DFT results

At the HSE level, FrRbSb3 [Fmmm] shows a unit cell dimension a of 9.717 Å, a b-axis lattice constant of 11.25 Å and a cell parameter along the c axis of 17.85 Å.
At the r²SCAN level, S substituting for Se (5-fold site) in BaBiSe3 [P-1] (1 in 18) shows a unit cell dimension a of 5.847 Å, a b-axis lattice constant of 8.084 Å, a cell parameter along the c axis of 8.346 Å, a mean dopant–neighbour distance over the 5 closest atoms of 3.112 Å and a volumetric strain based on volume per atom of -0.847 %.
At the r²SCAN level, Zr substituting for Sr (site 1 of 2) in Sr2IrZn [R3m] (1 in 14) shows a unit cell dimension a of 4.337 Å, a cell parameter along the c axis of 23.72 Å, a mean dopant–neighbour distance over the 6 closest atoms of 2.797 Å and a volumetric strain based on volume per atom of -1.642 %.
At the GGA-PBEsol level, Ni substituting for Fe (Ni_{Fe}) in FeCoAs [P-62m] (1 in 9) shows a unit cell dimension a of 5.914 Å, a cell parameter along the c axis of 3.520 Å, a mean dopant–neighbour distance over the 11 closest atoms of 2.604 Å and a volumetric strain based on volume per atom of 0.070 %.
According to r²SCAN, Li4Mg2SiGe [Cmm2] has a unit cell dimension a of 9.006 Å, a b-axis lattice constant of 9.008 Å and a cell parameter along the c axis of 6.369 Å.
According to r²SCAN, substitutional Se (Se_{Si}) (site 1 of 3) in open-framework elemental silicon (Si24) (1 in 36) has a unit cell dimension a of 3.873 Å, a b-axis lattice constant of 10.74 Å, a cell parameter along the c axis of 12.60 Å, a mean dopant–neighbour distance over the 4 closest atoms of 2.544 Å and a volumetric strain based on volume per atom of 0.713 %.
According to r²SCAN, gallium(II) oxide [P41212] has a unit cell dimension a of 5.350 Å, a cell parameter along the c axis of 8.961 Å, a crystal density of 4.439 g cm⁻³, an average nearest-neighbor distance of 1.856 Å and a shortest nearest-neighbor distance of 1.856 Å.
At the GGA-PBEsol level, Ni substituting for Co (Ni_{Co}) (next to 6 Ge and 3 Hf) in HfCoGe [P-62c] (1 in 12) shows a unit cell dimension a of 6.632 Å, a cell parameter along the c axis of 6.940 Å, a mean dopant–neighbour distance over the 9 closest atoms of 2.540 Å and a volumetric strain based on volume per atom of 0.203 %.
According to r²SCAN, Ru substituting for Pt in L10 NiPt [P4/mmm] (1 in 16) has a unit cell dimension a of 2.707 Å, a cell parameter along the c axis of 3.580 Å, a mean dopant–neighbour distance over the 12 closest atoms of 2.630 Å and a volumetric strain based on volume per atom of 0.009 %.
According to r²SCAN, Ge7S2Se3Te2 [Cm] has a unit cell dimension a of 7.647 Å, a b-axis lattice constant of 3.970 Å and a cell parameter along the c axis of 22.77 Å.
According to HSE, Sn substituting for Ge (Sn_{Ge}) (site 2 of 2) in Ge2Si5 [I-4m2] (25% Sn) has a unit cell dimension a of 3.934 Å, a cell parameter along the c axis of 39.00 Å, a mean dopant–neighbour distance over the 4 closest atoms of 2.555 Å and a volumetric strain based on volume per atom of 3.409 %.
According to r²SCAN, Ti2TaSn [P4/mmm] has a unit cell dimension a of 3.423 Å, a cell parameter along the c axis of 6.188 Å, a crystal density of 9.057 g cm⁻³, an average nearest-neighbor distance of 2.851 Å and a shortest nearest-neighbor distance of 2.828 Å.
According to r²SCAN, Mg substituting for Mo (site 1 of 2) in α-NiMoO4 [C2/m] (1 in 4) has a unit cell dimension a of 9.230 Å, a b-axis lattice constant of 8.734 Å, a cell parameter along the c axis of 7.658 Å, a mean dopant–neighbour distance over the 4 closest atoms of 2.009 Å and a volumetric strain based on volume per atom of -3.085 %.
At the r²SCAN level, W substituting for V in A15 V3Ge [Pm-3n] (1 in 24) shows a unit cell dimension a of 4.746 Å, a mean dopant–neighbour distance over the 14 closest atoms of 2.770 Å and a volumetric strain based on volume per atom of 0.639 %.
According to r²SCAN, BaY3Ru [Pmma] has a unit cell dimension a of 6.238 Å, a b-axis lattice constant of 7.991 Å, a cell parameter along the c axis of 6.765 Å, a crystal density of 4.975 g cm⁻³, an average nearest-neighbor distance of 2.955 Å and a shortest nearest-neighbor distance of 2.707 Å.
According to r2SCAN+D3(BJ), ordered PtSe1.8Te0.2 [P3m1] has a unit cell dimension a of 3.762 Å and a cell parameter along the c axis of 26.10 Å.
According to r²SCAN, Cd substituting for In (Cd_{In}) in PdNi4In [F-43m] (1 in 4) has a unit cell dimension a of 6.711 Å, a mean dopant–neighbour distance over the 16 closest atoms of 2.816 Å and a volumetric strain based on volume per atom of -0.141 %.
At the GGA-PBEsol level, VWSn [I4/mmm] shows a unit cell dimension a of 3.152 Å, a cell parameter along the c axis of 21.26 Å, a crystal density of 11.12 g cm⁻³, an average nearest-neighbor distance of 2.684 Å and a shortest nearest-neighbor distance of 2.623 Å.
According to r²SCAN, Zn substituting for Sn in Pd6AlSn2 [P-62m] (16.7% Zn) has a unit cell dimension a of 7.204 Å, a cell parameter along the c axis of 3.176 Å, a mean dopant–neighbour distance over the 9 closest atoms of 2.695 Å and a volumetric strain based on volume per atom of -2.626 %.
According to GGA-PBEsol, Na substituting for Ba (Na_{Ba}) in barium zirconium oxide [I4/mcm] (25% Na) has a unit cell dimension a of 5.891 Å, a cell parameter along the c axis of 8.356 Å, a mean dopant–neighbour distance over the 12 closest atoms of 2.979 Å and a volumetric strain based on volume per atom of -0.507 %.
According to r²SCAN, AgCuNiSn [Ama2] has a unit cell dimension a of 4.358 Å, a b-axis lattice constant of 8.951 Å, a cell parameter along the c axis of 6.174 Å, a crystal density of 9.620 g cm⁻³, an average nearest-neighbor distance of 2.593 Å and a shortest nearest-neighbor distance of 2.576 Å.
Experimentally, Nb3Ir (Pm-3n) has a = 5.131 Å (A15, 298 K). According to r²SCAN, A15 Nb3Ir has a unit cell dimension a of 5.149 Å.
At the r²SCAN level, Mg substituting for Ca in SrCaSi4 [I-4m2] (1 in 5) shows a unit cell dimension a of 4.350 Å, a cell parameter along the c axis of 13.60 Å, a mean dopant–neighbour distance over the 12 closest atoms of 3.197 Å and a volumetric strain based on volume per atom of -0.781 %.
At the r²SCAN level, Rb2Cu2ZrS4 [C2/m] shows a unit cell dimension a of 14.02 Å, a b-axis lattice constant of 3.834 Å, a cell parameter along the c axis of 7.738 Å, a crystal density of 4.350 g cm⁻³, an average nearest-neighbor distance of 2.559 Å and an angle between the a and c axes of the conventional cell of 108.2 °.
At the GGA-PBEsol level, Fe4Co3 [I4/mmm] shows a unit cell dimension a of 2.801 Å and a cell parameter along the c axis of 19.66 Å.
At the r²SCAN level, Ga substituting for Sn (Ga_{Sn}) in Au5Ag5Sn2 [C2/m] (1 in 6) shows a unit cell dimension a of 12.79 Å, a b-axis lattice constant of 4.163 Å, a cell parameter along the c axis of 9.231 Å, a mean dopant–neighbour distance over the 12 closest atoms of 2.917 Å and a volumetric strain based on volume per atom of -1.067 %.
According to r²SCAN, As substituting for P (As_{P}) in Li5PS [P4/mmm] (1 in 8) has a unit cell dimension a of 4.074 Å, a cell parameter along the c axis of 5.996 Å, a mean dopant–neighbour distance over the 12 closest atoms of 2.722 Å and a volumetric strain based on volume per atom of 0.610 %.
At the r²SCAN level, MgLaAg2 [P63/mmc] shows a unit cell dimension a of 4.855 Å, a cell parameter along the c axis of 9.421 Å, a crystal density of 6.544 g cm⁻³, an average nearest-neighbor distance of 2.957 Å and a shortest nearest-neighbor distance of 2.904 Å.
According to r²SCAN, C substituting for N (C_{N}) (next to 4 In) in ordered In0.5Ga0.5N [P-4m2] (1 in 16) has a unit cell dimension a of 3.333 Å, a cell parameter along the c axis of 9.668 Å, a mean dopant–neighbour distance over the 4 closest atoms of 2.160 Å and a volumetric strain based on volume per atom of 0.464 %.
At the HSE level, PbMgSnSe3 [C2] shows a unit cell dimension a of 4.119 Å, a b-axis lattice constant of 5.980 Å, a cell parameter along the c axis of 12.62 Å, a crystal density of 6.272 g cm⁻³, an average nearest-neighbor distance of 2.832 Å and a mean separation ⟨d⟩ between magnesium and its 6 closest neighbors of 2.837 Å.
According to r²SCAN, Pt4Cu5Al [P-1] has a unit cell dimension a of 4.426 Å, a b-axis lattice constant of 5.275 Å, a cell parameter along the c axis of 6.131 Å, a crystal density of 14.12 g cm⁻³, an average nearest-neighbor distance of 2.554 Å and a shortest nearest-neighbor distance of 2.529 Å.
In experiments on UMoC2 (Pnma), a = 5.612, b = 3.241, c = 10.956 Å (295 K, neutron powder diffraction, on the paper's own axes). At the r²SCAN level, UMoC2 [Pnma] shows a unit cell dimension a of 5.626 Å, a b-axis lattice constant of 3.217 Å, a cell parameter along the c axis of 11.04 Å, a crystal density of 11.90 g cm⁻³, an average nearest-neighbor distance of 2.205 Å and a shortest nearest-neighbor distance of 2.144 Å.